When MnMoO4 (C2/m) is measured, the volume is 14.23 Å³/atom (diffraction).
Task: estimate the r2SCAN result for MnMoO4 (space group I41/a).
Answer: volume 11.3 Å³/atom

Q: What does r2SCAN give for Rh4Pt4In2P (space group P4/mmm)?
A: The volume is 15.4 Å³/atom.

Q: What does r2SCAN give for U2Os6B (space group Fm-3m)?
A: The volume is 15.1 Å³/atom.

Task: estimate the r2SCAN result for HfTi2Nb5P (space group Cmcm) (spin-paired calculation).
Answer: volume 17.4 Å³/atom

Q: What does PBE give for TaRe2B (space group Pnma)?
A: The volume is 13.3 Å³/atom.

Q: What does r²SCAN+U give for Li2FeO3 (space group C2/c)?
A: The volume is 8.6 Å³/atom.

Task: estimate the r2SCAN result for K2CuVS4 (space group Fddd).
Answer: volume 24.9 Å³/atom

Task: estimate the r2SCAN result for Sr2MnCuSi2 (space group P4/nmm).
Answer: volume 22.6 Å³/atom

Q: What does r²SCAN+rVV10 give for Na2LaGdTe4 (space group R-3m)?
A: The volume is 32.9 Å³/atom.

When Sb2O3 (Pccn) is measured, the volume is 16.50 Å³/atom (diffraction).
Task: estimate the PBE result for orthorhombic Sb2O3 (space group Pccn).
Answer: volume 18.6 Å³/atom

Experimentally, NaFeF3 (Cmcm) has a volume of 11.95 Å³/atom (300 K, diffraction).
Task: estimate the PBE result for NaFeF3 (space group R-3).
Answer: volume 13.6 Å³/atom

Task: estimate the r²SCAN+rVV10 result for Mn3Cd3As2Te3 (space group Imm2).
Answer: volume 28.0 Å³/atom

Task: estimate the PBE result for BaCu2GaS4 (space group Ama2).
Answer: volume 22.6 Å³/atom

Q: What does r2SCAN give for K2LiFeO4 (space group C2)?
A: The volume is 14.5 Å³/atom.

Task: estimate the r2SCAN result for Rb3BaI5 (space group P63/mmc).
Answer: volume 59.1 Å³/atom

Task: estimate the PBE result for FeCo3AlSi (space group Immm).
Answer: volume 11.3 Å³/atom

Q: What does r2SCAN give for Zr6Al7B16 (space group P-3m1)?
A: The volume is 11.2 Å³/atom.

Q: What does PBEsol give for Ba3Hg2Cd6Zn4 (space group I4/mmm)?
A: The volume is 24.9 Å³/atom.

Task: estimate the r2SCAN result for TlHg(NO2)3 (space group R3).
Answer: volume 14.7 Å³/atom

In the lab, LaZn4 (Cmcm) shows a volume of 20.01 Å³/atom (296 K, diffraction).
Q: What does r2SCAN give for LaZn4 (space group Cmcm)?
A: The volume is 19.4 Å³/atom.

Q: What does r2SCAN give for La2CdSe4 (space group I-42d)?
A: The volume is 26.8 Å³/atom.

In experiments on Cu2ZnGeSe4 (I-42m), the volume is 21.73 Å³/atom (diffraction).
Q: What does r2SCAN give for stannite Cu2ZnGeSe4?
A: The volume is 21.8 Å³/atom.

Task: estimate the r2SCAN result for Cd2CrVO6 (space group P21/c).
Answer: volume 10.5 Å³/atom

Task: estimate the HSEsol result for CsAcSiS4 (space group P212121).
Answer: volume 28.8 Å³/atom